First-principles data

Task: estimate the DFT-HSE06 result for an iodine-for-tellurium substitution (I_{Te}) (site 2 of 2) in CdCu2SSnTe3 in Cm, monoclinic (1-in-12 replacement).
Answer: calculated largest eigenvalue gap in the neighborhood of the Fermi level 0.348 eV and calculated gap between the highest occupied and lowest unoccupied levels 0.000 eV

Q: What does GW (G0W0@r2SCAN) give for neutral krypton in an interstitial position (Kr_{i}) in Cs2S (caesium sulfide) in Pnma, orthorhombic (48 atoms/cell)?
A: The calculated largest eigenvalue gap in the neighborhood of the Fermi level is 3.609 eV and the calculated gap between the highest occupied and lowest unoccupied levels is 3.609 eV.

Q: What does DFT-HSE06 give for FeK3O2 in P4_12_12, tetragonal?
A: The calculated largest eigenvalue gap in the neighborhood of the Fermi level is 2.690 eV, the calculated gap between the highest occupied and lowest unoccupied levels is 2.690 eV and the largest local spin magnetic moment μ_spin is 2.704 Bohr magnetons.

Q: What does DFT-HSE06 give for a neutral native nitrogen interstitial (N_{i}) in ordered Sc0.2In0.8N in Cm, monoclinic (30 atoms/cell) (remark: doubtful)?
A: The calculated largest eigenvalue gap in the neighborhood of the Fermi level is 0.740 eV.

Task: estimate the rVV10 result for a neutral Se interstitial in HfZr4Se10 in C2/m (30-atom cell).
Answer: calculated largest eigenvalue gap in the neighborhood of the Fermi level 0.426 eV and calculated gap between the highest occupied and lowest unoccupied levels 0.426 eV

Task: estimate the DFT-HSE06 result for a neutral nitrogen vacancy (V_{N}) in Mg3MnN3 in P-3, trigonal (42 atoms/cell).
Answer: calculated largest eigenvalue gap in the neighborhood of the Fermi level 0.636 eV, calculated gap between the highest occupied and lowest unoccupied levels 0.636 eV, net spin magnetisation per cell 1 Bohr magnetons and largest local spin magnetic moment μ_spin 1.982 Bohr magnetons

Q: What does DFT-PBEsol give for a cadmium-for-aluminum substitution (Cd_{Al}) in LuAlO3 (LuAP) in Imma, orthorhombic (1-in-8 replacement)?
A: The calculated largest eigenvalue gap in the neighborhood of the Fermi level is 3.835 eV and the calculated gap between the highest occupied and lowest unoccupied levels is 0.000 eV.

Task: estimate the HISS result for N substituting for P (site 4 of 8) in Ga5Al3P8 in Cm (1 in 16).
Answer: calculated largest eigenvalue gap in the neighborhood of the Fermi level 1.743 eV and calculated gap between the highest occupied and lowest unoccupied levels 1.743 eV

Task: estimate the LDA+SOC result for ZnPbF6 in R-3.
Answer: calculated largest eigenvalue gap in the neighborhood of the Fermi level 3.224 eV and calculated gap between the highest occupied and lowest unoccupied levels 1.975 eV

Q: What does mBJ give for a chlorine-for-nitrogen substitution (Cl_{N}) (site 2 of 2) in orthorhombic magnesium silicon nitride (1-in-16 replacement)?
A: The calculated largest eigenvalue gap in the neighborhood of the Fermi level is 2.704 eV and the calculated gap between the highest occupied and lowest unoccupied levels is 2.230 eV.
When undoped MgSiN2 (wurtzite-type superstructure, orthorhombic, Pna21) is measured, the band gap is 5.6 eV (powder, X-ray absorption and emission spectroscopy).

Task: estimate the PBE0-1/3 result for an iron-for-zinc substitution (Fe_{Zn}) (site 4 of 4) in HgSe3Zn2 in P3m1, trigonal (1-in-12 replacement) (remark: doubtful).
Answer: calculated largest eigenvalue gap in the neighborhood of the Fermi level 1.712 eV and calculated gap between the highest occupied and lowest unoccupied levels 1.712 eV

Task: estimate the DD-RSH-CAM result for S6Se2Sn3Ti in P-3m1, trigonal.
Answer: calculated largest eigenvalue gap in the neighborhood of the Fermi level 1.379 eV and calculated gap between the highest occupied and lowest unoccupied levels 1.379 eV

Task: estimate the r2SCAN0 result for a titanium-for-tin substitution (Ti_{Sn}) in SrSnO3 (strontium stannate) in Imma, orthorhombic (1-in-8 replacement).
Answer: calculated largest eigenvalue gap in the neighborhood of the Fermi level 5.502 eV and calculated gap between the highest occupied and lowest unoccupied levels 5.502 eV
In experiments on undoped SrSnO3 (orthorhombic perovskite, Pnma), the band gap is 4.27 eV (indirect).

Task: estimate the DFT-HSE06 result for a zinc-for-indium substitution (Zn_{In}) in wolframite-type indium vanadate in P2/c, monoclinic (1-in-4 replacement).
Answer: calculated largest eigenvalue gap in the neighborhood of the Fermi level 2.345 eV, calculated gap between the highest occupied and lowest unoccupied levels 0.136 eV, net spin magnetisation per cell 1 Bohr magnetons and largest local spin magnetic moment μ_spin 0.169 Bohr magnetons

Task: estimate the r2SCAN+D3(BJ)+SOC result for Ca2Hf2Ge2O9Cl in P1 (middle pair).
Answer: calculated largest eigenvalue gap in the neighborhood of the Fermi level 2.846 eV and calculated gap between the highest occupied and lowest unoccupied levels 2.846 eV

Q: What does DFT-r2SCAN give for Se substituting for I in Sr2ZnO2I2 in C2/m (1 in 12)?
A: The calculated largest eigenvalue gap in the neighborhood of the Fermi level is 3.137 eV and the calculated gap between the highest occupied and lowest unoccupied levels is 0.449 eV.